DFT results

Compound, Symmetry, System, Theory, Atomic volume [Å^3/atom], experimental value
CaZn₃In, "I4mm, no. 107", -1% equibiaxial strain in (100), PBEsol, 20, -
ZnO, "P3m1, no. 156", -1.2% uniaxial strain parallel to [112̄0], rigid-ion Morse (force field), 12, unstrained ZnO (P63mc): volume = 11.80 Å³/atom (diffraction)
CaCu₄As₂, "P4₂/mnm, no. 136", -, PBEsol, 15, -
TiPtSe4, P2/m, -, rev-vdW-DF2, 22, -